First-principles data

Calculations on a sheet of In2Ga4Se3S3 (+6% uniaxial strain along a shortest lattice vector) with PBEsol (remark: doubtful) yield a shortest distance from Ga to its first shell of neighbours of 2.305 Å.

When Zr0.5Ti0.5O2 (alloy, Pbcn) is measured, the band gap is 3.65 eV (diffuse reflectance at room temperature). Calculations on ordered Zr0.5Ti0.5O2 (P2/c) with PBEsol+U yield a computed smallest direct gap of 3.239 eV.

Experiment gives AgCl (Fm-3m) a highest zone-centre phonon of 119 cm⁻¹ (25 K, far-infrared reflection). Calculations on rock-salt silver chloride (Fm-3m) with PBEsol+D3 (remark: without LO-TO splitting) yield a highest zone-center phonon of 138 cm-1.

As measured, In0.5Ga0.5P (CuPt-ordered, R3m) at ambient pressure has a band gap of 1.85 eV (298 K, ordered alloy, smallest gap observed). Calculations on CuPt-ordered In0.5Ga0.5P (R3m) (at a pressure of 1.5 GPa) with GW (G₀W₀@PBE) yield a computed smallest direct gap of 1.576 eV.

In the lab, unstrained ZnCO3 (R-3c) shows a volume of 9.39 Å³/atom (diffraction). Calculations on smithsonite (zinc carbonate) (R-3c) (+0.5% biaxial strain parallel to (0001)) with PBEsol yield a volume of 9.4 Å³/atom.

With rigid-ion Morse (force field), we obtain for SOD-magnesium oxide an energy relative to the rocksalt structure of 260.7 meV/atom.

Experiment gives unstrained NaS (R-3m) a volume of 26.23 Å³/atom (diffraction). With PBEsol, we obtain for beta-sodium disulfide (P63/mmc) (+1.5% biaxial strain parallel to (11-20)) a volume of 22.0 Å³/atom.

With PET-OMAD-S (machine-learned potential), we obtain for Cu6SnSi (Pmm2) (-1.2% uniaxial strain along [010]) a volume of 12.6 Å³/atom.

Calculations on TiMo2WTe8 (Pmm2) (-1.5% biaxial strain in the (010) plane) with r2SCAN+rVV10 yield a computed band gap of 0.00 eV.

With PBEsol, we obtain for a two-dimensional (2D) nanosheet of ordered GeS0.5Se0.5 (+1% uniaxial strain along the shortest lattice vector) a lowest optical phonon at the zone centre (negative if imaginary) of 70.20 cm⁻¹.

Calculations on Bi2Sb2SeTe5 (Cm) with PBE+D3(BJ) yield a mean distance from the Bi site to its 6 nearest neighbours of 3.114 Å.

Calculations on O6Se2Ti (P21/c) with PBE (remark: without LO-TO splitting) yield a highest zone-center phonon of 865 cm-1.

With GFN1-xTB (tight binding), we obtain for AlB5N6 (P-62m) (uniaxial [1-100] strain of +3%, laterally clamped) (remark: doubtful) a hole mass (harmonic mean over directions) of 1.520 m_e.

Calculations on CrB-type CuZr (+3% (100) biaxial strain, out-of-plane dimension fixed) with MS2 yield a computed band gap of 0.00 eV.

Experiment gives TaN (phase not stated) a density of 13.8 g/cm³ (given as specific gravity). With r²SCAN, we obtain for tantalum nitride (TaN) (P63mc) a density of 12.45 g/cm³, a mean distance to the nearest neighbour of 1.966 Å, a lattice constant a of 3.138 Å, a lattice constant c of 6.096 Å and a mean distance from the Ta site to its 4 nearest neighbours of 2.074 Å.

Calculations on As2Ge2STe4 (Cm) with r²SCAN yield a mean distance from the As site to its 6 nearest neighbours of 2.946 Å.

With PBEsol, we obtain for bismuth oxybromide (BiOBr) (Pnma) (+2.25% biaxial strain parallel to (001)) an electron effective mass of 0.61 m_e.

Calculations on Sr2HfSnO6 (I4/m) with PBE yield a lowest optical phonon at the zone centre (negative if imaginary) of -80.42 cm⁻¹, a mean electronic relative permittivity of 4.237, a long-wavelength refractive index (mean over directions) of 2.058 and a birefringence (extraordinary less ordinary index) of 0.028.

With PBE+D3, we obtain for BiS2 (C2/m) (-1% biaxial strain in the (001) plane) a computed smallest direct gap of 1.213 eV.

Experiment gives unstrained SnS2 (P-3m1) an optical gap of 2.29 eV (300 K, piezoreflectance). With HSE06, we obtain for 2H-SnS2 (P-3m1) (-1.6% biaxial strain in the (0001) plane) a computed band gap of 2.10 eV.

Calculations on N2NbRu (P3m1) (at a pressure of 6 GPa) with SCAN yield a density of states within about 0.2 eV of the Fermi level of 0.371 states/eV per atom and a mean Fermi velocity of 5.659 10⁵ m/s.

With PBEsol, we obtain for a two-dimensional (2D) nanosheet of MoReSSe3 (+1.2% uniaxial strain along the shortest lattice vector) a work function of 4.26 eV.

With PET-OMat-S (machine-learned potential), we obtain for Pd2GeSi (P4mm) a volume of 15.3 Å³/atom.

With PBEsol, we obtain for Cu4S4Ti (I-42m) a lattice constant a of 5.370 Å, a lattice constant c of 10.49 Å, a density of 4.722 g/cm³ and a mean distance to the nearest neighbour of 2.292 Å.

With PBE, we obtain for Gd2SeTe (R-3m) a density of states within about 0.2 eV of the Fermi level of 0.909 states/eV per atom, a mean Fermi velocity of 2.113 10⁵ m/s and a largest spin moment on one atom of 6.856 μB.

Calculations on Ge2O8SiSn (Pmmm) (+1.5% (001) biaxial strain, out-of-plane dimension fixed) with PBE yield a computed smallest direct gap of 0.967 eV.

Experiment gives PbZr0.5Ti0.5O3 (alloy, P4mm) a refractive index of 2.54 (film, ellipsometry at 633 nm). Experiment gives PbZr0.5Ti0.5O3 (perovskite, P4mm) an electronic permittivity of 5.64 (film, spectroscopic ellipsometry). With PBEsol, we obtain for PZT 50/50 (Pb2ZrTiO6) (P4mm) a lowest optical phonon at the zone centre (negative if imaginary) of -32.50 cm⁻¹, a mean electronic relative permittivity of 6.732, a long-wavelength refractive index (mean over directions) of 2.595 and a birefringence (extraordinary less ordinary index) of -0.081.

Calculations on lanthanum tantalate (LaTaO4) (P2/c) (using the YTaO4 cell parameters) with PBEsol yield a computed band gap of 3.97 eV.

With BLYP, we obtain for TiCoTe4 (P2/m) (remark: doubtful: it includes the strain energy of another functional's geometry) a formation energy of -0.23 eV/atom.

With LDA, we obtain for ordered Ge0.25Si0.75C (P3m1) a volume of 10.4 Å³/atom.

Experiment gives Co (cubic close-packed (fcc), nanocrystalline, Fm-3m) an ordered moment of 1.8 μB (film, 21.6 nm, for Co, 300 K, SQUID magnetometry). With r²SCAN, we obtain for β-cobalt a density of states within about 0.2 eV of the Fermi level of 0.669 states/eV per atom, a mean Fermi velocity of 5.363 10⁵ m/s, a spin polarisation near the Fermi level of -61.31 % and a largest spin moment on one atom of 1.946 μB.

With PET-MAD-S 1.6+D3(BJ) (machine-learned potential), we obtain for SSb2SeTe (R3m) (-1.5% biaxial strain parallel to (0001)) a lowest optical phonon at the zone centre (negative if imaginary) of 43.96 cm⁻¹.